Calculated properties

PBEsol run on ordered In0.5Al0.5P [P3m1, No. 156], +1% uniaxial deformation along [1-100] finished: cell volume per atom = 22.9 A^3/atom
PBEsol run on TiTaRuCo5 [Pmm2, No. 25], (100) plane strained biaxially by +2% (remark: doubtful: it relaxed to a cell whose proportions differ from the given one's by over 8%) finished: cell volume per atom = 12.0 A^3/atom
PBEsol run on ordered Ge0.5625Si0.4375 [Pm, No. 6], (100) plane strained biaxially by -1.2% finished: cell volume per atom = 21.2 A^3/atom
PBE run on Zr2TiSnS8 [C2/m, No. 12], C2/m-ordered, unlike-pair fraction 33% finished: cell volume per atom = 23.2 A^3/atom
r2SCAN run on B2 NiGa [Pm-3m, No. 221] finished: cell volume per atom = 11.9 A^3/atom; vs measured: volume = 12.02 Å³/atom (diffraction)
rev-vdW-DF2 run on ZnCu2SnO4 [P4mm, No. 99] finished: cell volume per atom = 13.9 A^3/atom
PET-OMat-S (machine-learned potential) run on CSi5 [I-4m2, No. 119] finished: cell volume per atom = 16.7 A^3/atom
rev-vdW-DF2 run on SbB7N8 [Amm2, No. 38] finished: cell volume per atom = 10.1 A^3/atom
PBE run on ZnPbPAs [R3m] finished: cell volume per atom = 26.2 A^3/atom
LDA run on TiMoIrAg [Pmm2] finished: cell volume per atom = 14.9 A^3/atom
PBEsol run on Mo3Ag [P2/m, No. 10] finished: cell volume per atom = 15.7 A^3/atom
PET-OMat-S (machine-learned potential) run on ScTaPd6 [P4/mmm] finished: cell volume per atom = 15.8 A^3/atom
r2SCAN+D3(BJ)-ATM run on ordered MgS0.5Se0.5 [P-4m2, No. 115] finished: cell volume per atom = 24.1 A^3/atom
PBE+D3 run on Al3BSb2As2 [Pmm2] finished: cell volume per atom = 23.7 A^3/atom
EAM (force field) run on Ti2CoCu [P4/mmm, No. 123], (100) plane strained biaxially by -2% finished: cell volume per atom = 14.4 A^3/atom
rev-vdW-DF2 run on ordered GeS0.5Se0.25Te0.25 [Pm, No. 6] finished: cell volume per atom = 23.6 A^3/atom
r2SCAN run on BaIrAgIn2 [I4mm, No. 107] finished: cell volume per atom = 25.4 A^3/atom
PBEsol run on hexagonal close-packed aluminium finished: cell volume per atom = 16.3 A^3/atom; vs measured: Al (Fm-3m): volume = 16.60 Å³/atom (diffraction)
r2SCAN run on alpha-plumbous fluoride [Pnma, No. 62] finished: cell volume per atom = 16.0 A^3/atom; vs measured: volume = 15.91 Å³/atom (diffraction)
MACE-MPA-0 (machine-learned potential) run on barium copper tin selenide [Ama2, No. 40], (001) plane strained biaxially by -1% finished: cell volume per atom = 27.0 A^3/atom; vs measured: unstrained BaCu2SnSe4 (Ama2): volume = 26.37 Å³/atom (298 K, diffraction)
PET-OMat-S (machine-learned potential) run on PtNi5 [Pmmm, No. 47], -1% uniaxial deformation along [001] finished: cell volume per atom = 11.7 A^3/atom
CHGNet 0.3.0 (machine-learned potential) run on Fe3Ni [Fm-3m], at 9 GPa finished: cell volume per atom = 10.7 A^3/atom
CHGNet 0.3.0 (machine-learned potential) run on NaBiTi2O6 [C2/m], +1% biaxial strain in the (100) plane finished: cell volume per atom = 16.1 A^3/atom
PBE run on ordered AgIn0.5Ga0.5S2 [I-4, No. 82], -0.8% uniaxial deformation along [001] finished: cell volume per atom = 23.6 A^3/atom